We ran DFT (r2SCAN) on a neutral C interstitial in BaMgIn3 (space group I4mm) (25-atom cell) and found that its electronic DOS in a window of about ±0.4 eV centered on the Fermi energy is 0.395 states/eV per atom.
When the (010) surface of Ba3Ag2Sn2 (space group C2/m) (12.4 Å film) is calculated with DFT (PBEsol), the electron work function is 2.76 eV.
We ran DFT (LDA) on a Li_{i}× center in Ge5Si (space group No. 155) (48-atom host supercell, Ge-rich regime) (remark: doubtful: it includes the strain energy of another functional's geometry) and found that its E_f is -0.11 eV.
We ran BLYP on a (100) slab of Rh5Pt2 (space group No. 139) (5.4-Å-thick slab) (remark: doubtful: the cells may differ in a second way, such as a distortion that only some of them made, so their differences needn't come from the stated change) and found that its electronic DOS in a window of about ±0.2 eV centered on the Fermi energy is 1.977 states/eV per atom.
We ran r2SCAN-L on a V_{Se}× center (next to 3 Hg and 1 Mg) in MgHgSe2 (space group No. 31) (pure-element reservoirs, 32-atom supercell) (remark: doubtful: it includes the strain energy of another functional's geometry) and found that its E_f is 1.67 eV.
When a Cd_{Zn} center in orthorhombic Cu2ZnSiSe4 (doped with 25% cadmium) is calculated with hybrid DFT (HSE06), the lattice constant a is 7.841 angstrom, the b-axis lattice constant is 6.844 angstrom, the c-axis lattice parameter is 6.512 angstrom, the mean dopant-site bond length (CN = 4) is 2.645 angstrom and the relative variation of the volume per atom is 1.461 %.
When In4Al2B2SbAs7 (space group No. 8) is calculated with DFT (r2SCAN), the energy relative to the composition-weighted average of In2AlBAs4 and In2AlBSb4 in their Amm2 forms is 17.18 meV per atom.
When Ga5Al2P7 (space group No. 160) is calculated with r2SCAN+D4, the calculated widest DOS gap near the Fermi level E_F is 1.819 eV and the calculated gap between the highest occupied and lowest unoccupied levels is 1.819 eV.
We ran r2SCAN+SOC on a (001) slab of BaIr4Si4 (space group No. 87) (8.2-Å-thick slab) (remark: doubtful: it includes the strain energy of another functional's geometry) and found that its surface energy γ is 1.65 J/m2.
We ran DFT (PBEsol) on RbEuAsS3 (space group P21/c) and found that its calculated widest DOS gap near the Fermi level E_F is 0.233 eV and its calculated gap between the highest occupied and lowest unoccupied levels is 0.233 eV. As measured, it has a band gap of 2.0 eV.
We ran DFT (r2SCAN) on a (11-20) slab of RhTeS2 (space group No. 166) (8.8-Å-thick slab) and found that its electronic DOS in a window of about ±0.2 eV centered on the Fermi energy is 0.292 states/eV per atom.
When AgGaS2 (space group Pna21) is calculated with hybrid DFT (HSE06), the CBM effective mass is 0.19 m_0.
When a (0001) slab of Ti4Al3 (space group No. 176) (6.7-Å-thick slab) is calculated with SG4 (remark: doubtful: it includes the strain energy of another functional's geometry), the surface energy γ is 2.00 J/m2.
We ran hybrid DFT (HSE06) on a (110) slab of FeNi5 (space group No. 123) (10.4-Å-thick slab) (remark: doubtful: the cells may be in different spin or electronic states, so their differences needn't come from the stated change) and found that its electronic DOS in a window of about ±0.2 eV centered on the Fermi energy is 0.270 states/eV per atom and its spin polarization around the Fermi energy is 4.53 %.
When a (10-10) slab of La4AgZn2Al (space group No. 166) (7.6-Å-thick slab) is calculated with DFT (PBEsol), the electron work function is 3.03 eV.
When rocksalt InSe is calculated with TASK, the calculated energy gap is 0.00 eV. In experiments on InSe (phase not stated), the band gap is 1.25 eV.
We ran MS0 on a (100) slab of Sr4Sn2Bi5 (space group No. 10) (16.0-Å-thick slab) (remark: doubtful) and found that its electronic DOS in a window of about ±0.2 eV centered on the Fermi energy is 0.579 states/eV per atom.
When a Rh_{Ru} center in FeSi-type RuSi (space group No. 198) (on 1 of 16 sublattice sites) is calculated with SevenNet-l3i5 (machine-learned potential), the substitution energy E_sub is -0.43 eV.
When a (101) slab of Zr4NiGa (space group No. 124) (6.1-Å-thick slab) is calculated with DFT (LDA), the electronic DOS in a window of about ±0.2 eV centered on the Fermi energy is 1.322 states/eV per atom.
We ran DFT (PBEsol) on a Cs_{K} center in KH3O2 (space group No. 14) (on 1 of 8 sublattice sites) and found that its substitution energy E_sub is 0.24 eV.
We ran DFT (PBEsol) on a K_{Ba} center (13-fold site) in Ba5GaSi2 (space group No. 69) (on 1 of 20 sublattice sites) and found that its electronic DOS in a window of about ±0.4 eV centered on the Fermi energy is 0.903 states/eV per atom.
When Mg6RhAg (space group No. 139) is calculated with DFT (r2SCAN), the lattice constant a is 4.592 angstrom and the c-axis lattice parameter is 14.54 angstrom.
When a Te_{S} center in famatinite Cu3SbS4 (space group No. 121) (on 1 of 16 sublattice sites) is calculated with DFT (r2SCAN), the electronic DOS in a window of about ±0.4 eV centered on the Fermi energy is 0.273 states/eV per atom.
When a Cl_{F} center (site 1 of 3) in SnF3 (space group No. 15) (on 1 of 36 sublattice sites) is calculated with hybrid DFT (HSE06), the calculated widest DOS gap near the Fermi level E_F is 4.077 eV and the calculated gap between the highest occupied and lowest unoccupied levels is 4.077 eV.